crystal	symmetry	system	measured	method	remark	result
monoclinic Co3PtCu4	P2/m	biaxial ε_∥ = +0.8%, (001) plane	-	DFT (r2SCAN)	-	DOS within ~0.2 eV of E_F 0.598 states/eV per atom; spin polarization around the Fermi energy -54.64 %; highest spin moment of any atom 1.973 μ_B; total energy per atom referenced to zero strain 0.394 meV per atom; average in-plane stress (tensile positive) 0.784 GPa
orthorhombic TiMnFePt	Pmmm	+2.4% axial strain in the [001] direction	-	MVS	doubtful	DOS within ~0.2 eV of E_F 0.529 states/eV per atom; ⟨v_F⟩ 2.962 10⁵ m/s; spin polarization around the Fermi energy -73.65 %; highest spin moment of any atom 3.487 μ_B
B2 RhAl	Pm-3m	biaxial ε_∥ = +1%, (110) plane	-	AM05	-	DOS within ~0.2 eV of E_F 0.316 states/eV per atom; ⟨v_F⟩ 5.181 10⁵ m/s
rhombohedral USn	R-3m	+2.4% axial strain in the [0001] direction	-	DFT (PBEsol)	-	DOS within ~0.2 eV of E_F 2.170 states/eV per atom; ⟨v_F⟩ 2.390 10⁵ m/s; spin polarization around the Fermi energy 54.47 %; highest spin moment of any atom 1.788 μ_B; stress along the uniaxial loading direction (positive for tension) 4.261 GPa
hexagonal UPt2Sn	P6_3/mmc	biaxial ε_∥ = +1.6%, (0001) plane	-	WC	-	DOS within ~0.2 eV of E_F 1.593 states/eV per atom; spin polarization around the Fermi energy 43.23 %; highest spin moment of any atom 1.220 μ_B
tetragonal CaCrRh2	P4/mmm	-	-	hybrid DFT (HSE06)	-	DOS within ~0.2 eV of E_F 0.454 states/eV per atom; spin polarization around the Fermi energy 32.68 %; highest spin moment of any atom 3.051 μ_B
hexagonal ZrMnGe	P-62m	uud state	-	DFT-LDA	doubtful: it relaxed to a cell whose proportions differ from the given one's by over 8%	DOS within ~0.2 eV of E_F 0.597 states/eV per atom; highest spin moment of any atom 0.000 μ_B
cubic TaRu3	Pm-3m	-	-	hybrid DFT (HSE06)	-	DOS within ~0.2 eV of E_F 0.869 states/eV per atom; ⟨v_F⟩ 6.072 10⁵ m/s; G_VRH 136.7 GPa; Hill-averaged Young's modulus 358.1 GPa; C11 422.1 GPa; C12 260.8 GPa
trigonal In3Cu2Co2Sb3	P3m1	-	-	DFT (r2SCAN)	-	DOS within ~0.2 eV of E_F 0.451 states/eV per atom; G_VRH 36.27 GPa; Hill-averaged Young's modulus 95.85 GPa; C11 136.6 GPa; C12 78.86 GPa; C13 62.99 GPa
tetragonal Sc5Co4Pb	P4/mmm	-	-	BLYP+SOC	-	DOS within ~0.2 eV of E_F 0.523 states/eV per atom; highest spin moment of any atom 0.393 μ_B; maximum absolute local orbital moment 0.023 μ_B
tetragonal Ti2CoCu	P4/mmm	keeping the Ti2CoAu lattice	-	optB88-vdW	-	DOS within ~0.2 eV of E_F 1.369 states/eV per atom; ⟨v_F⟩ 2.162 10⁵ m/s; spin polarization around the Fermi energy 22.35 %; highest spin moment of any atom 0.604 μ_B
tetragonal YbMn2Ge2	I4/mmm	biaxial ε_∥ = +1.6%, (001) plane	unstrained YbMn2Ge2 (I4/mmm): ordered moment 3.03 μB (powder, for Mn, 10 K, neutron diffraction)	r2SCAN+rVV10	not the ground state; 4f moments left out	DOS within ~0.2 eV of E_F 0.385 states/eV per atom; spin polarization around the Fermi energy 0.72 %; highest spin moment of any atom 3.864 μ_B
cubic Ru3Si	Fm-3m	-	-	DFT (r2SCAN)	-	DOS within ~0.2 eV of E_F 0.919 states/eV per atom; ⟨v_F⟩ 2.683 10⁵ m/s; spin polarization around the Fermi energy 29.30 %; highest spin moment of any atom 1.710 μ_B
monoclinic Zr2W2N3	C2/m	+0.8% axial strain in the [100] direction	-	hybrid DFT (HSE06)	-	DOS within ~0.2 eV of E_F 0.192 states/eV per atom; total energy per atom referenced to zero strain 0.778 meV per atom; stress along the uniaxial loading direction (positive for tension) 2.618 GPa
orthorhombic Nb3Ir2PdZnIn2	Amm2	-	-	DFT-LDA	-	DOS within ~0.2 eV of E_F 0.470 states/eV per atom
monoclinic FeCoNi2B4	Pm	-1.5% axial strain in the [100] direction	-	DFT-LDA	-	DOS within ~0.2 eV of E_F 0.416 states/eV per atom
hexagonal Mn3Ge	P6_3/mmc	-	ordered moment 2 μB (hexagonal, for Mn, neutron diffraction); Mn3Ge (D0_22, I4/mmm): magnetic anisotropy constant 0.91 MJ/m³ (298 K)	DFT-LDA	-	DOS within ~0.2 eV of E_F 1.461 states/eV per atom; spin polarization around the Fermi energy 52.19 %; highest spin moment of any atom 1.204 μ_B; E_MCA (positive: easy axis, negative: easy plane) -0.118 meV per atom; uniaxial magnetocrystalline anisotropy constant K_u (positive for easy axis) -1.710 MJ/m³; element-resolved orbital moment for the most magnetic element 0.012 μ_B
rhombohedral GdNi4Ga2Al	R-3m	-	-	PBEsol+SOC	-	DOS within ~0.2 eV of E_F 0.558 states/eV per atom; highest spin moment of any atom 6.778 μ_B; maximum absolute local orbital moment 0.032 μ_B
Hf2V2SiGe	I4mm	-	-	GAM	-	DOS within ~0.2 eV of E_F 0.516 states/eV per atom
monoclinic Fe2Pt3Ni2	C2/m	-	-	DFT (r2SCAN)	-	DOS within ~0.2 eV of E_F 0.769 states/eV per atom; spin polarization around the Fermi energy -60.64 %; highest spin moment of any atom 3.224 μ_B
tetragonal La2Ru3CoAl4	P-4m2	-	-	DFT (PBEsol)	-	DOS within ~0.2 eV of E_F 0.511 states/eV per atom; G_VRH 24.69 GPa; Hill-averaged Young's modulus 68.85 GPa; C11 158.7 GPa; C12 106.6 GPa; C13 73.23 GPa
orthorhombic TiPt3Al5	Imm2	+1% axial strain in the [100] direction	-	OFR2	-	DOS within ~0.2 eV of E_F 0.574 states/eV per atom
rhombohedral ordered LuTe0.5S0.5	R-3m	-	-	hybrid DFT (HSE06)	-	DOS within ~0.2 eV of E_F 0.229 states/eV per atom; ⟨v_F⟩ 4.175 10⁵ m/s
tetragonal BaMgAl3	I-4m2	-	-	hybrid DFT (HSE06)	-	DOS within ~0.2 eV of E_F 0.285 states/eV per atom; G_VRH 37.74 GPa; Hill-averaged Young's modulus 89.53 GPa; C11 83.43 GPa; C12 27.50 GPa; C13 28.78 GPa